Compound, Space group, System, Functional, Remark, Theoretical bandgap [eV], measured
ZrP₂, "P6/mmm, #191", -, PBEsol, -, 0.0, -
LaZnAl₂Si, "I4mm, #107", -, HSE06, -, 0.0, -
3R delafossite YCuO₂, -, biaxially strained by +2% in the (112̄0) plane, AM05, -, 2.6, unstrained YCuO2 (phase not stated): optical gap = 3.5 eV
SrMgSbH, "P3m1, #156", -, PBEsol, -, 1.2, -
Ba3In2O5Se, P4/mmm, -, HSE12s, -, 1.6, -
LiBeP, "F4̄3m, #216", -, QSGW, -, 2.3, -
HfTe, "I4₁md, #109", -, SCAN, -, 0.0, -
MnSe₂, "P3̄m1, #164", constrained to the MnS₂ lattice, HSE06, -, 0.0, -
Ga₂AlN₃, "I4̄m2, #119", +1.6% strain applied along the [110] axis, HSE06, -, 3.7, "Ga2AlN3 (alloy, P63mc): band gap = 4.09 eV (film, photoluminescence peak)"
AlPSiSe, P3m1, on the lattice of AlAsSiSe, rev-vdW-DF2, doubtful: two programs disagree under rev-vdW-DF2, 0.8, -
TaSi₃CGe₃, "Pmm2, #25", -, HLE17, -, 0.0, -
ordered In₀.₅Al₀.₅Se, "I4/mcm, #140", -, r2SCAN, -, 0.0, -
Bi2O2Se, Immm, on the lattice of Bi2O2S, HSE06, -, 1.0, -
HfRuI6, P-31m, +1.5% biaxial strain in the (0001) plane, HLE16, -, 1.3, -
IrAgCu₂Al₄, "Cmm2, #35", -, PBEsol, -, 0.0, -
TlI, P21/m, -, DD-RSH-CAM, -, 2.8, "TlI (Cmcm): band gap = 2.87 eV (single crystal, 2 K, polarised reflectance)"